First-principles data

YScCu2O2Te2 [P4mm, No. 99] was studied in r2SCAN+D3(BJ)-ATM (remark: without LO-TO splitting), where its top optical phonon equals 510 cm-1.

Within LDA+U, BaCo2Ge2 [I4/mmm, No. 139] is found to have a volume of 18 Å³/atom.

Within PET-OMAD-S (machine-learned potential), AgIn2Ga [Cm, No. 8] is found to have a volume of 21 Å³/atom.

Within Hartree-Fock, K2SnGeBr6 [R3, No. 146] (at the lattice parameters of Ag2SnGeBr6) is found to have a calculated smallest direct gap of 5.384 eV.

Hf2Ni [I4/mcm] was studied in hybrid DFT (HSE06), where its lowest optical phonon at the zone centre (negative if imaginary) equals 91.04 cm⁻¹.

Within DFT (r2SCAN), Ca2CuAl3 [R-3m, No. 166] is found to have an energy of formation of -0.3 eV/atom.

Within r2SCAN+SOC, Ba3La3AlGa2Si3 [C2] (on the lattice of Ca3La3AlGa2Si3) is found to have a density of states within about 0.4 eV of the Fermi level of 0.553 states/eV per atom.

Within DFT-PBEsol, KCaP [P-62m, No. 189] is found to have a lowest optical phonon at the zone centre (negative if imaginary) of -94.85 cm⁻¹.

ZrCo4Cu [F-43m, No. 216] was studied in AM05, where its density of states within about 0.4 eV of the Fermi level equals 1.243 states/eV per atom, its spin polarisation near the Fermi level equals -56.66 % and its largest spin moment on one atom equals 1.132 μB.

Ti2TaAl9 [Fmmm] was studied in PET-OMat-S (machine-learned potential), where its bulk modulus equals 113 GPa.

FeNiP [P-62m] (+3.6% shear strain between [11-20] and [0001]) was studied in SevenNet-l3i5 (machine-learned potential), where its lowest optical phonon at the zone centre (negative if imaginary) equals 58.64 cm⁻¹.

Within HSE06+D3(BJ), α-O [C2/m, No. 12] (at a pressure of 1.5 GPa) is found to have a lowest optical phonon at the zone centre (negative if imaginary) of 133.9 cm⁻¹.

HfTi2Fe3Al6 [Imm2, No. 44] was studied in MACE-MPA-0 (machine-learned potential), where its energy of formation equals -0.3 eV/atom.

Within PET-MAD-S 1.6 (machine-learned potential), KLaF4 [P4/mmm, No. 123] is found to have a mean lattice thermal conductivity at 300 K of 4.972 W/(m K), a lattice thermal conductivity across the c axis at 300 K of 6.172 W/(m K), a lattice thermal conductivity along the c axis at 300 K of 2.572 W/(m K) and a mean lattice thermal conductivity at 300 K with a single isotope of each element of 4.977 W/(m K).

Within r2SCAN+D4, LiBiS2 [R-3m, No. 166] ((0001) plane strained biaxially by +0.75%) is found to have an energy relative to the unstrained cell of 0.808 meV/atom and a mean in-plane stress, positive in tension of 0.830 GPa.

Within SevenNet-0 (machine-learned potential), α-Ga2O3 [R-3c] is found to have a volume of 10 Å³/atom. In the lab, Ga2O3 (C2/m) shows a volume of 10.44 Å³/atom (273 K, diffraction).

MgCdTe2 [P-4m2] (+2.4% biaxial strain in the (001) plane) was studied in r2SCANh, where its calculated band gap equals 2.4 eV.

Ba2PbF6 [Immm, No. 71] ((010) plane strained biaxially by -0.8%) was studied in SevenNet-l3i5+D3(BJ) (machine-learned potential), where its lowest optical phonon at the zone centre (negative if imaginary) equals 33.60 cm⁻¹.

Within DFT (r2SCAN), zinc-blende AlP (uniaxially strained by +2.4% along [111]) (remark: without LO-TO splitting) is found to have a top optical phonon of 435 cm-1. When unstrained AlP (zincblende, F-43m) is measured, the zone-centre TO phonon is 54.5 meV, or 440 cm⁻¹.

Within DFT-PBEsol, NiSiO3 [R-3] (-0.75% uniaxial strain along [0001]) (remark: without LO-TO splitting) is found to have a top optical phonon of 757 cm-1.

Within DFT (r2SCAN), BaCaOsO6 [P3] is found to have a highest zone-centre vibration of the computed cell of 807.8 cm⁻¹ and an energy of mixing from Ca2OsO6 and Ba2OsO6 in the P-3 structure of 43.18 meV/atom.

Rh2Al3 [P-3m1, No. 164] was studied in MACE-MPA-0 (machine-learned potential), where its volume equals 16 Å³/atom.

Within r2SCAN-L, V7Cr [I4/mmm, No. 139] (ε_biax = +3% in the (001) plane, all other strains zero) is found to have a density of states within about 0.2 eV of the Fermi level of 1.765 states/eV per atom, an energy relative to the unstrained cell of 30.29 meV/atom and a mean in-plane stress, positive in tension of 11.75 GPa.

Within DD-RSH-CAM, SrS3 [Aea2, No. 41] is found to have a calculated smallest direct gap of 2.688 eV.

Within HSEsol, Pt5Sn [P-62m, No. 189] is found to have a density of states within about 0.2 eV of the Fermi level of 0.466 states/eV per atom, a shear modulus (Hill average) of 49.02 GPa, a Young's modulus (Hill average) of 138.4 GPa, an elastic constant C11 of 358.3 GPa, an elastic constant C12 of 233.6 GPa and an elastic constant C13 of 201.8 GPa.

Mg6In2O [P4/mmm] was studied in PBEsol+SOC (remark: doubtful: the average over energy may be far from the value at the Fermi level itself, and can even change the other way), where its density of states within about 0.2 eV of the Fermi level equals 0.309 states/eV per atom.

Within DFT-PBEsol, Ca2Au4ZnGaIn2 [C222, No. 21] (at the lattice parameters of Ba2Au4ZnGaIn2) is found to have a lowest optical phonon at the zone centre (negative if imaginary) of 27.23 cm⁻¹.

In3Te4 [R-3m] (+1.5% uniaxial strain along [1-100]) was studied in rev-vdW-DF2, where its density of states within about 0.2 eV of the Fermi level equals 0.228 states/eV per atom.

Within DD-RSH-CAM, RbIF [I4/mmm, No. 139] is found to have a calculated band gap of 4.3 eV.

Rh3Cu [P4/mmm, No. 123] was studied in DFT (r2SCAN) (remark: doubtful), where its mean Fermi velocity equals 4.041 10⁵ m/s.

face-centered cubic Ag ((111) plane strained biaxially by -1.5%) was studied in DFT-PBEsol, where its resistivity times mean free path, ρλ (in the basal plane) equals 8.245 10⁻¹⁶ Ω m², its resistivity times mean free path, ρλ (along c) equals 8.405 10⁻¹⁶ Ω m² and its mean in-plane stress, positive in tension equals -3.582 GPa.

CaPd2Ga3 [P6/mmm, No. 191] was studied in HSE03, where its density of states within about 0.2 eV of the Fermi level equals 0.422 states/eV per atom.